First-principles data

Crystal & Space group & Method & Result & experiment \\
\hline
double perovskite cesium sodium iron chloride & - & r2SCAN+rVV10 & spin magnetic moment of Fe 4.00 Bohr magnetons & ordered moment 3.4 μB (for Fe, 1.5 K, neutron powder diffraction) \\
Fe2(SeO3)3 & P63/m & hybrid DFT (HSE06) & spin magnetic moment of Fe 3.99 Bohr magnetons & - \\
cubic FeCr₂O₄ (iron chromite) & No. 227 & AM05 & spin magnetic moment of Fe 3.03 Bohr magnetons; spin magnetic moment of Cr 2.29 Bohr magnetons & - \\
orthorhombic Fe₂TiO₄ (iron orthotitanate) & No. 74 & vdW-DF-cx & spin magnetic moment of Fe 3.12 Bohr magnetons & Fe2TiO4 (phase not stated): ordered moment 4.2 μB (for Fe, 4.2 K) \\
orthorhombic FeOCl (iron oxychloride) & No. 59 & rev-vdW-DF2 & spin magnetic moment of Fe 3.35 Bohr magnetons & - \\
rutile FeF2 & P42/mnm & r2SCAN0 & spin magnetic moment of Fe 3.48 Bohr magnetons & ordered moment 4.05 μB (for Fe, at a low temperature) \\
FeI2 & P-3m1 & optB86b-vdW & spin magnetic moment of Fe 3.40 Bohr magnetons & ordered moment 3.7 μB (CdI2 type, for Fe) \\
hexagonal FeGe & P6/mmm & r2SCAN0 & spin magnetic moment of Fe 3.05 Bohr magnetons & ordered moment 1.67 μB (hexagonal, for Fe, 4.2 K) \\